| formula | symmetry | case | functional | remark | highest zone-center phonon frequency [cm-1] | expt. |
|---|---|---|---|---|---|---|
| ordered Sn0.1Si0.4Ge0.5 | #44 | - | SevenNet-0 (machine-learned potential) | without LO-TO splitting | 382 | - |
| SnGe2SiS5 | Cm | - | PET-OMat-S (machine-learned potential) | without LO-TO splitting | 452 | - |
| β-disodium disulfide | - | +1% biaxial strain in the (0001) plane | PBEsol | without LO-TO splitting | 442 | unstrained NaS (P63/mmc): highest zone-centre phonon = 450 cm⁻¹ (powder, Raman) |
| ZnSnSe2 | #99 | - | rev-vdW-DF2 | without LO-TO splitting | 190 | - |
| SnHfSi2O8 | #71 | - | SevenNet-0 (machine-learned potential) | without LO-TO splitting | 871 | - |
| alpha-NiS | P63/mmc | - | PET-OMat-S (machine-learned potential) | without LO-TO splitting | 256 | NiS (R3m): highest zone-centre phonon = 370 cm⁻¹ (Raman) |
| ordered PbHf0.5Ti0.5O3 | #99 | - | SevenNet-l3i5 (machine-learned potential) | without LO-TO splitting | 739 | - |
| ordered Cd0.5Zn0.5Te | #156 | - | PET-MAD-S 1.6 (machine-learned potential) | without LO-TO splitting | 175 | - |